DFT results

At the SevenNet-l3i5 (machine-learned potential) level, cubic Cr₆SnP [Pm3̄] shows a volume of 12.4 Å³ per atom. According to BEEF-vdW, orthorhombic Pt₅Au [Cmmm] has a volume of 16.3 Å³ per atom. At the PET-OMat-S (machine-learned potential) level, V3GeN [Cmcm] shows a volume of 12.0 Å³ per atom. According to DFT (r2SCAN), monoclinic Al₃Ga₃S₆TeSe₂ [Cm] has a volume of 23.6 Å³ per atom. At the vdW-DF-cx level, trigonal CuNi₂InSb [P3m1] shows a volume of 15.7 Å³ per atom. According to PET-MAD-S 1.6 (machine-learned potential), rhombohedral ordered CGe₀.₅Si₀.₅ [R3m] has a volume of 11.9 Å³ per atom. At the SevenNet-0 (machine-learned potential) level, Cs2TeO2F4 [I4/mmm] (at 3 GPa) shows a volume of 19.8 Å³ per atom. In experiments on unstrained TiPd3 (Pm-3m), the volume is 13.94 Å³/atom (diffraction). At the MEAM (force field) level, L12 TiPd3 [Pm-3m] (-1% biaxial strain in the (111) plane) shows a volume of 14.8 Å³ per atom. According to PET-OMAD-S (machine-learned potential), tetragonal Ba₂AuAg₃Sn₄ [P4̄m2] has a volume of 25.7 Å³ per atom. According to DFT (r2SCAN), tetragonal LaFeSi [P4/nmm] (+3% isotropic strain within the (100) plane) has a volume of 21.0 Å³ per atom. According to LAK, cubic KBaSb [F4̄3m] has a volume of 48.0 Å³ per atom. According to DFT (r2SCAN), tetragonal FeCo₂Sn [P4/mmm] has a volume of 13.3 Å³ per atom.